Computed values

We ran mBJ on InAlN2 (P3m1) (+1.5% uniaxial strain along [0001], other dimensions held) and found that its calculated minimum direct band gap is 1.416 eV. Experiment gives Al0.5In0.5N (alloy, wurtzite, P63mc) an optical gap of 2.56 eV (film, sputtered on sapphire, degenerate n-type 10^20-10^21 cm-3, Burstein-Moss shifted).

When Sc3GeSe2 (Immm) (+1.5% uniaxial strain along [100]) is calculated with DFT (LDA), the V/N is 19.4 Å³/atom.

We ran DFT (r2SCAN) on Nb2RuMo4 (R3m) and found that its calculated electronic band gap is 0.00 eV.

We ran DFT (r2SCAN) on Mg3VO4 (P2/c) (-1.2% biaxial strain in the (100) plane) and found that its calculated electronic band gap is 2.28 eV.

When B2 RuAl (Pm-3m) (-1.2% uniaxial strain along [001]) is calculated with DFT (PBEsol), the in-plane ρλ product is 5.548 10⁻¹⁶ Ω m², the c-axis resistivity scaling figure of merit (ρ0λ) is 5.299 10⁻¹⁶ Ω m², the strain energy per atom is 1.460 meV per atom and the uniaxial stress σ (positive in tension) is -3.017 GPa.

We ran hybrid DFT (HSE06) on ZnTl2SiSe4 (I-42m) and found that its calculated electronic band gap is 1.09 eV.

We ran revTPSS on Ta2Pt (I4/mmm) and found that its mean density of states in a window of roughly ±0.2 eV centred on EF is 0.976 states/eV per atom and its mean Fermi speed is 3.825 10⁵ m/s.

When AlBNP (P3m1) (-1.5% biaxial strain in the (0001) plane) is calculated with HSE12s, the calculated electronic band gap is 1.81 eV.

We ran DFT (r2SCAN) on PbSi3Ge4 (Pm) (remark: doubtful: the gap is so narrow that the bands may be crossed or inverted) and found that its calculated electronic band gap is 0.14 eV.

We ran MS1 on cupric sulfide (P42/mmc) and found that its mean density of states in a window of roughly ±0.4 eV centred on EF is 0.405 states/eV per atom.

When Ba2CrSbO6 (Fm-3m) is calculated with DFT (r2SCAN), the calculated electronic band gap is 1.02 eV.

When Al6SbAsTe4 (C2/m) is calculated with BEEF-vdW, the heat of formation is -0.13 eV per atom.

We ran DFT (r2SCAN) on SrPtP (P-6m2) (remark: without LO-TO splitting) and found that its highest Γ-point phonon frequency is 302 1/cm.

We ran SevenNet-0 (machine-learned potential) on Zn4OTe3 (P-43m) and found that its V/N is 24.8 Å³/atom.

When tantalum disilicide (P4/nmm) is calculated with r2SCAN+SOC, the calculated electronic band gap is 0.00 eV. As measured, TaSi2 (P6422) has a band gap of 0 eV (a metal, no gap).

When Ag2HgSnSe2S2 (C2) is calculated with DFT (r2SCAN), the average bond length from S to its 4 closest atoms is 2.522 Å and the average bond length from Se to its 4 closest atoms is 2.646 Å.

When Be5STe4 (R3m) (-1% biaxial strain in the (10-10) plane) is calculated with DFT (PBEsol), the lowest q = 0 optical phonon frequency ν_opt (minus sign if imaginary) is 48.13 1/cm.

We ran GFN1-xTB (tight binding) on brookite titania (+2.25% shear strain between [100] and [001]) and found that its lowest q = 0 optical phonon frequency ν_opt (minus sign if imaginary) is 84.66 1/cm.

When Zr6Sn2O (Fm-3m) (on the lattice of Ti6Sn2O) is calculated with DFT (PBEsol), the mean density of states in a window of roughly ±0.2 eV centred on EF is 0.996 states/eV per atom.

When SrCd2As2O8 (R-3) is calculated with DFT (r2SCAN), the direction-averaged optical dielectric constant is 3.676, the directionally averaged long-wavelength refractive index is 1.917 and the Δn (ne − no) is -0.001.

We ran GFN1-xTB (tight binding) on Rh (P63/mmc) (+1% biaxial strain in the (0001) plane) and found that its strain energy per atom is 3.337 meV per atom and its average in-plane normal stress (+ tensile, − compressive) is 2.609 GPa.

We ran DFT (PBEsol) on Cu3TaS3Te (R3m) (+2.25% shear strain between [0001] and [1-100]) (remark: without LO-TO splitting) and found that its highest Γ-point phonon frequency is 411 1/cm.

We ran MACE-MPA-0 (machine-learned potential) on MgYIr2Ga2 (P-3m1) (+2% biaxial strain in the (0001) plane) and found that its lowest q = 0 optical phonon frequency ν_opt (minus sign if imaginary) is 55.69 1/cm.

When Fr2RbH3 (I4/mmm) (-2% biaxial strain in the (100) plane) is calculated with DFT (r2SCAN), the V/N is 31.2 Å³/atom.

When Fe2NiPd (C2/m) is calculated with DFT (PBEsol), the mean density of states in a window of roughly ±0.4 eV centred on EF is 0.744 states/eV per atom, the spin polarization P close to the Fermi level is -45.93 % and the largest local spin magnetic moment μ_spin is 2.754 μ_B.

When AgAuGa2Se4 (P2/m) is calculated with DFT (PBEsol), the εs is 6.9.

We ran PET-MAD-S 1.6 (machine-learned potential) on ZrHfZn (I4mm) and found that its G_VRH is 32.07 GPa, its modulus of elasticity (Hill average) is 86.71 GPa, its single-crystal elastic constant C11 is 136.1 GPa, its single-crystal elastic constant C12 is 55.62 GPa, its single-crystal elastic constant C13 is 99.15 GPa and its single-crystal elastic constant C33 is 119.4 GPa.

We ran DFT (PBEsol) on MgCdZnO3 (P63mc) and found that its single-crystal elastic constant C13 is 91.62 GPa, its single-crystal elastic constant C33 is 197.4 GPa, its single-crystal elastic constant C44 is 27.41 GPa, its ν_VRH is 0.374, its polycrystalline longitudinal elastic wave velocity vl is 5.526 km/s and its transverse elastic wave velocity in the polycrystal is 2.482 km/s.

We ran MACE-MPA-0 (machine-learned potential) on Zr2Ag3 (P4/nmm) and found that its V/N is 19.6 Å³/atom.

We ran DFT (r2SCAN) on AlIn3AsSb3 (Pmm2) and found that its calculated minimum direct band gap is 0.236 eV.

When SrAgSCl (P4/nmm) (+2.4% uniaxial strain along [001]) is calculated with DFT (r2SCAN), the lowest q = 0 optical phonon frequency ν_opt (minus sign if imaginary) is 37.47 1/cm, the direction-averaged optical dielectric constant is 5.046 and the directionally averaged long-wavelength refractive index is 2.246.

When InAl2B2N5 (Imm2) (+3% uniaxial strain along [001]) is calculated with MACE-MPA-0+D3(BJ) (machine-learned potential), the strain energy per atom is 7.870 meV per atom and the uniaxial stress σ (positive in tension) is 9.478 GPa.